crystal & space group & system & theory & remark & result & observed \\
\hline
HfTe$_2$ & #164 & - & optB88-vdW & - & mean atomic volume 31.6 Å3/atom & - \\
ordered Cd$_{0.5}$Zn$_{0.5}$Te & #156 & biaxially strained by +1% in the (0001) plane & PET-MAD-S 1.6 (machine-learned potential) & without LO-TO splitting & highest-frequency Γ mode without LO–TO splitting 174 cm^-1 & - \\
rhombohedral BiFeO$_3$ & - & - & DFT-HSE06 & - & calculated minimum direct band gap 3.311 eV; maximum spin magnetic moment on a single atom 3.914 μ_B & ordered moment = 3.9 μB (for Fe, give or take 0.2, including the spin that spreads onto neighbouring oxygen, at 5 K, by inelastic neutron scattering, on a single crystal) \\
Ba2AuInCl8 & P4mm & at 2 GPa & DFT-r2SCAN & - & calculated VBM–CBM gap 0.00 eV & - \\
MgZnHgTe$_3$ & #44 & - & DFT-PBEsol & - & mass density 5.852 g cm⁻³; mean nearest-neighbor separation 2.718 Å; lattice parameter a 4.466 Å; unit-cell parameter b 4.485 Å; lattice parameter c 19.07 Å; mean distance d$_{avg}$ of the 4 nearest atoms from the Mg site 2.776 Å & - \\
Ni4N & Pm-3m & +0.5% biaxial strain in the (110) plane & DFT (LDA) & - & calculated VBM–CBM gap 0.00 eV & - \\
R8 Si & #148 & - & DFT-HSE06 & doubtful: the gap is so narrow that the bands may be crossed or inverted & calculated minimum direct band gap 1.157 eV & Si (phase not stated): smallest direct gap = 3.4 eV (4 K) \\
Co$_3$NiSi$_4$ & #146 & - & rSCAN & - & near-Fermi-level density of states (DOS, window half-width ≈ 0.2 eV) 0.387 states/eV per atom & - \\
SnMgSeTe & R3m & - & PET-OMAD-S (machine-learned potential) & - & enthalpy of formation -0.67 eV/atom & - \\
ordered ScIn$_{0.5}$Ga$_{0.5}$O$_3$ & #164 & - & DFT-PBEsol & - & conduction-band effective mass 0.28 m_0 & - \\
SnZnO$_2$ & #99 & - & r²SCAN+D3(BJ) & doubtful & directional harmonic mean hole mass ⟨1/m$_h$*⟩⁻¹ 2.213 m_0 & - \\
ordered Hg$_{0.5}$Zn$_{0.5}$S & #156 & -1% [11$\bar{2}$0] uniaxial strain & PET-OMat-S+D3(BJ) (machine-learned potential) & - & mean atomic volume 22.4 Å3/atom & - \\
CoCuSbP & #156 & - & SevenNet-0 (machine-learned potential) & - & enthalpy of formation -0.18 eV/atom & - \\
AsCl3 & P212121 & -2% uniaxial strain along [001] & HSE06@PBE & - & calculated VBM–CBM gap 4.87 eV & - \\
Mg7La & P4/mmm & +2% biaxial strain in the (001) plane & PBE+SOC & - & density of states at the Fermi energy 0.565 states/eV per atom & - \\
YGaAlN$_3$ & #4 & +2.4% axial strain along [010] at fixed cross-section & DFT-PBE & - & directional harmonic mean hole mass ⟨1/m$_h$*⟩⁻¹ 1.348 m_0; strain energy 5.249 meV atom⁻¹; uniaxial stress σ (positive in tension) 5.425 GPa & - \\